Formula  Space group  Case  Method  Mean atomic volume [Å3/atom]  experiment
gold lead bismuth antimonide Au$_2$Pb$_2$BiSb  P$\bar{4}$m2  -  DFT-PBEsol  27.2  -
cesium calcium arsenide CsCa$_4$As$_3$  P4/mmm  -  DFT (r2SCAN)  36.4  -
NbPd  Pmma  -  DFT (r2SCAN)  16.2  -
Ca$_2$SnGeSe$_4$  P2/m  -1.5% isotropic strain within the (001) plane  DFT-PBEsol  24.7  -
hafnium zirconium antimonide HfZrSb  C2/c  -  DFT-PBEsol  21.7  -
lead zirconate  P2$_1$/m  external pressure of 8 GPa  BLYP  14.0  PbZrO3 (Pbam) at ambient pressure: volume 14.27 Å³/atom (100 K, diffraction)
strontium zirconium tin oxide Sr$_2$ZrSnO$_6$  C2/m  -  MACE-MPA-0 (machine-learned potential)  14.0  -
W-Mo compound W$_3$Mo  Cmmm  -  hybrid DFT (HSE06)  15.7  -
rubidium magnesium antimonide RbMgSb  P4/nmm  -  PET-OMAD-S (machine-learned potential)  33.0  -
Gd$_6$TeO$_{12}$  R$\bar{3}$  -  HSEsol  13.8  -
InP2O4Br  P4/mmm  -  r²SCAN+D4  12.9  -
Sn$_2$GeC$_5$  Pm  -  DFT (r2SCAN)  15.6  -
Ti3N4  Pnma  -  hybrid DFT (HSE06)  9.8  -
Ra$_4$TeSeF$_4$  Cmmm  -  r²SCAN+rVV10  27.4  -
yttrium scandium oxide Y$_3$ScO$_6$  R$\bar{3}$  under uniaxial strain of -2% in the [11$\bar{2}$0] direction  DFT-PBEsol  13.8  -
Hf-Zr-Ni-Ru compound Hf$_2$Zr$_4$Ni$_5$Ru  I4mm  -  DFT-PBEsol  16.0  -